Compound & Space group & System & Theory & Remark & Result & measured \\
\hline
ordered Zr0.2Ti0.8N & #87 & under biaxial strain of +1% in the (001) plane & revPBE & - & DOS within ~0.2 eV of EF 0.440 states/eV per atom & - \\
S6 Sn2 V1 & #164 & under biaxial strain of +2% in the (0001) plane & PBE+D3(BJ) & - & total magnetic moment per atom 0.11 μB per atom & - \\
HgZn2Te3 & P63mc & - & r²SCAN & - & formation energy from the elements -0.41 eV/atom & - \\
Li1 Nb2 O6 Sr1 & #65 & - & LAK & - & DOS within ~0.2 eV of EF 0.188 states/eV per atom & - \\
Ca2 Fe1 O6 V1 & #123 & - & GGA-PBE & - & DOS within ~0.2 eV of EF 0.275 states/eV per atom; spin polarization P close to the Fermi level -36.51 %; maximum site-projected spin moment 2.639 μ_B & - \\
Cd1 Cl4 Mn1 & - & atomically thin sheet & GGA-PBE & - & total magnetic moment per atom 0.83 μB per atom & - \\
Al1 Ga2 N3 & #36 & - & GGA-PBEsol & - & electron effective mass m* 0.23 m0 & - \\
Ni1 Pt1 Ru2 & #156 & - & r²SCAN & - & DOS within ~0.2 eV of EF 1.194 states/eV per atom; mean Fermi speed 3.363 10⁵ m/s & - \\
Nb1 O4 Ti1 & #65 & - & DFT-LDA & - & DOS within ~0.2 eV of EF 0.545 states/eV per atom & - \\
MoP (molybdenum phosphide) & #187 & under biaxial strain of +2.4% in the (0001) plane & GGA-PBEsol & - & out-of-plane strain normal to (0001) -1.459 % & - \\
ordered Sn0.25Si0.75C & #215 & - & PET-MAD-S 1.6 (machine-learned potential) & - & cell volume per atom 11.7 Å^3/atom & - \\
hcp aluminum & - & - & GGA-PBEsol & - & calculated density 2.750 g/cm^3; average nearest-neighbour interatomic distance 2.822 angstrom; lattice parameter along the a axis 2.822 angstrom; cell parameter along the c axis 4.724 angstrom; smallest separation between any aluminum atom and another atom 2.822 angstrom & Al (cubic, Fm-3m): density 2.7 g/cm³ (293 K) \\
Al8 Cu3 Rh1 & #5 & - & GGA-PBEsol & doubtful: it includes the strain energy of another functional's geometry & formation energy from the elements -0.30 eV/atom & - \\
ZrSnTe & P4/nmm & - & PBE+D3(BJ) & - & C44 59.36 GPa & - \\
Ge1 Si2 & #44 & under biaxial strain of +0.8% in the (001) plane & PET-OMAD-S (machine-learned potential) & - & wavenumber of the lowest-lying optical phonon at the Brillouin zone centre (negative if imaginary) 98.17 cm-1 & - \\
ordered Sn0.5Si0.5O2 & #187 & fixed GeSiO4 cell & r²SCAN & - & theoretical E_gap 4.81 eV & - \\
Co1 Cu3 & #65 & - & EAM (force field) & - & cell volume per atom 12.1 Å^3/atom & - \\
SnSe (tin selenide) & - & atomically thin sheet, biaxially strained in plane by +1.5% & HSEsol & - & theoretical E_gap 1.46 eV & - \\
CrSi2 & P6422 & - & GGA-PBEsol & - & cell volume per atom 11.6 Å^3/atom & volume 12.02 Å³/atom (diffraction) \\
ordered Sr0.5Ca0.5Hf0.5Zr0.5O3 & #216 & - & r2SCAN+rVV10 & doubtful & harmonic average of the effective mass of holes over crystal directions 1.261 m0 & - \\
Cu2 Na1 & #227 & - & GGA-PBEsol & - & cell volume per atom 15.1 Å^3/atom & - \\
B1 lead selenide & - & - & PET-OMat-S (machine-learned potential) & without LO-TO splitting & highest optical phonon frequency at Γ 25 cm-1 & zone-centre TO phonon 44 cm⁻¹ (300 K) \\
Cu1 O2 Zn1 & #160 & - & GGA-PBE & - & incompressibility 138 GPa & - \\
K1 Mn2 O10 Se2 & #12 & - & r²SCAN & - & maximum site-projected spin moment 3.630 μ_B & - \\
Ag3 Au3 In2 Sn1 & #156 & - & r2SCAN+rVV10 & - & DOS within ~0.2 eV of EF 0.352 states/eV per atom & - \\
ilmenite-type lithium tantalate & - & - & HSE06@PBE & - & theoretical smallest direct gap 6.331 eV & LiTaO3 (R3c): smallest direct gap 4.9 eV (298 K) \\
Au1 In3 Sn1 & #8 & -2% axial strain in the [010] direction & GGA-PBE & - & cell volume per atom 26.3 Å^3/atom & - \\
Re1 S3 Te1 W1 & #156 & - & GGA-PBEsol & - & total magnetic moment per atom 0.02 μB per atom & - \\
In1 Sn1 & #221 & - & revPBE & doubtful: it includes the strain energy of another functional's geometry & formation energy from the elements 0.09 eV/atom & - \\
Co6 Mn1 Ni1 & #123 & - & MEAM (force field) & - & C44 99.93 GPa; isotropic Poisson ratio (VRH) 0.316; longitudinal sound speed in the polycrystalline material 5.940 km/s; transverse sound velocity vt of the polycrystalline aggregate 3.084 km/s; Debye temperature from elastic constants 460.9 K & - \\
C2 Hf1 N6 Nb7 & #25 & - & GGA-PBE & - & cell volume per atom 11.0 Å^3/atom & - \\
Ge2 Sc2 Te5 & #164 & - & DFT-LDA & - & harmonic average of the effective mass of holes over crystal directions 0.651 m0 & - \\